Calculated properties

Calculations on ZrTi2C3 (P-3m1) with PET-MAD-S 1.6 (machine-learned potential) yield a cell volume per atom of 11.2 Å³ per atom.

Calculations on Cd3BaF8 (Pm-3m) with PET-OMAD-S (machine-learned potential) (remark: doubtful: the cell and its end members may not have kept one structure) yield an E_mix (ref. CdF2 and BaF2, both Fm-3m) of 55.91 meV/atom.

With PBEsol+SOC, we obtain for B2 MoTa (at the lattice parameters of WMo) (remark: doubtful) an average electron speed at the Fermi level of 8.956 10⁵ m/s.

Experimentally, InKSe2 (C2/c) has an optical gap of 2.71 eV (at an unstated temperature, from a Tauc plot of absorption, on a film). Calculations on InKSe2 (I4/mcm) with DFT-HSE06 yield a calculated minimum direct band gap of 2.639 eV.